HfGeO4 in Cmmm, (100) surface, 9.8 Å film by optB88-vdW → electron affinity χ 7.21 eV
tungsten monophosphide (WP) in P63mc, no. 186, (10-10) face, film 5.2 angstroms in thickness by GGA-PBEsol → specific surface energy 1.31 J/m2
In2GaAs2Sb in Imm2, no. 44, (010) face, film 13.1 angstroms in thickness by HSE → calculated band gap Eg 1.07 eV
sodium bismuth disulfide (NaBiS2) in Fdd2, no. 43, (100) face, film 10.2 angstroms in thickness by HSE06@PBE → VBM depth below vacuum 5.35 eV
rock-salt sodium fluoride in Fm-3m, no. 225 by GGA-PBE → V/N 12.9 Å3/atom; vs experiment: volume = 12.44 Å³/atom (303 K, diffraction)
SrCa3Hf2Sn2O12 in P-4 by r²SCAN (remark: doubtful: it includes the strain energy of another functional's geometry) → formation energy per atom -3.10 eV/atom
Cs2Se3 in Cmc21, no. 36, (100) face, film 8.1 angstroms in thickness by PBE0@PBE → calculated band gap Eg 2.70 eV
O3-type sodium thiochromite in R-3m, no. 166 by r2SCAN+rVV10 → highest spin moment of any atom 2.815 Bohr magnetons; vs experiment: ordered moment = 2.48 μB (for Cr, powder neutron diffraction)
face-centered cubic elemental ruthenium, (111) face, film 6.5 angstroms in thickness by GGA-PBEsol → work function Φ 5.20 eV; vs experiment: Ru (hexagonal close packed, P63/mmc): work function = 4.71 eV
SnSi2Ge3 in Pmn21, no. 31, (100) face, H-capped slab of thickness 4.0 Å by r²SCAN → calculated band gap Eg 2.28 eV
CdSnPAs in R3m, no. 160, neutral tin vacancy, relative to the pure elements, supercell of 28 atoms by MACE-MPA-0 (machine-learned potential) → formation energy E_f 1.20 eV
rhombohedral BiFeO3 in R3c, Ti substituting for Fe, 1 in 6 by GGA-PBEsol (remark: doubtful: the moment doesn't fit the electron count, so bands are partly filled on this k-mesh) → net μ_spin per cell 4.378 Bohr magnetons, highest spin moment of any atom 3.428 Bohr magnetons
In6As5N in P31m, no. 157, indium-site gallium (site 2 of 3), 1 out of 18 by HSE → calculated max. energy gap near EF 0.249 eV, calculated energy gap between occupied and unoccupied states 0.249 eV
ordered HfSn0.5Ge0.5O4 in Immm, no. 71 by MACE-MPA-0 (machine-learned potential) → arithmetic mean of the Voigt and Reuss shear moduli 93.56 GPa, modulus of elasticity (Hill average) 240.1 GPa, maximum zone-centre phonon frequency ω_max of the modelled cell 751.1 cm^-1, energy of mixing ΔE_mix (reference states: HfGeO4 and HfSnO4, both in space group Cmmm) 7.022 meV per atom, Poisson's ratio from the Hill-averaged bulk and shear moduli 0.283, longitudinal sound velocity vl (polycrystalline) 6.283 km s⁻¹
iron hemiboride (Fe2B) in I4/mcm, no. 140, (101) face, film 4.8 angstroms in thickness by GGA-PBE → electronic DOS in a window of about ±0.2 eV centered on the Fermi energy 0.783 states/eV per atom, spin polarization near EF -35.30 %, highest spin moment of any atom 2.647 Bohr magnetons
Sc3InGa2N6 in P2/m, no. 10 by PET-MAD-S 1.6 (machine-learned potential) → bulk modulus B 211 GPa